Computed values

According to r2SCAN+D3(BJ), a sheet of Hf3TiTe8 (R-3m) (1 layer) has a vacuum work function of 4.9 eV. At the MACE-MPA-0 (machine-learned potential) level, rhombohedral Sc₄RhPd₂Ga (R3̄m) shows an isotropic shear modulus μ (Hill approximation) of 38.86 GPa, an E_VRH of 102.7 GPa, an elastic constant C11 of 153.3 GPa, an elastic constant C12 of 74.18 GPa, an elastic constant C13 of 61.19 GPa and an elastic constant C33 of 164.1 GPa. According to r2SCAN+rVV10, trigonal Sn₃Br₂I₄ (P3̄m1) has a ΔH_f of -0.9 eV per atom. At the r2SCAN meta-GGA level, Sc substituting for Sn (Sc_{Sn}) in tetragonal RhSn₂ (I4/mcm) (1 in every 16 substituted) shows an a-axis lattice constant of 6.437 Å, a lattice constant c of 5.687 Å, an average distance from the dopant site to its 15 nearest neighbors of 3.214 Å and a relative change in volume per atom of -0.324 %. At the sX-LDA level, F substituting for S (F_{S}) (next to 1 Mo and 2 W) in orthorhombic WMoS₂Se₂ (Pmm2) (1 in every 8 substituted) shows a calculated largest energy gap near the Fermi level of 0.785 eV, a calculated energy gap between occupied and unoccupied states of 0.785 eV, a total spin moment per cell of 1 μ_B and a max. atomic spin moment m_s of 1.124 μ_B. As measured, WMoS2Se2 (alloy, P63/mmc) has an optical gap of 1.74 eV (nanostructure, UV-Vis absorbance). According to MACE-MPA-0 (machine-learned potential), BaSb2O6 (P-31m) has an elastic constant C44 of 32.92 GPa, a ν (Hill average) of 0.281, a v_L (polycrystal) of 5.121 km s⁻¹, a speed of sound (shear waves, polycrystal) of 2.827 km s⁻¹ and a Debye temperature from elastic constants of 368.8 K. At the r2SCAN meta-GGA level, neutral antisite Sc on the Te sublattice (Sc_{Te}) (site 2 of 3) in monoclinic Sc₄SiTe₃ (P2/c) (simulation box of 32 atoms) shows an electronic density of states near the Fermi level (within about 0.4 eV) of 0.572 states/eV per atom. At the vdW-DF2 level, rhombohedral Ti₄Ir₂Co (0001) (R3̄m) (d_slab = 13.8 Å) (remark: doubtful: it includes the strain energy of another functional's geometry) shows a surface formation energy of 1.4 J m-2.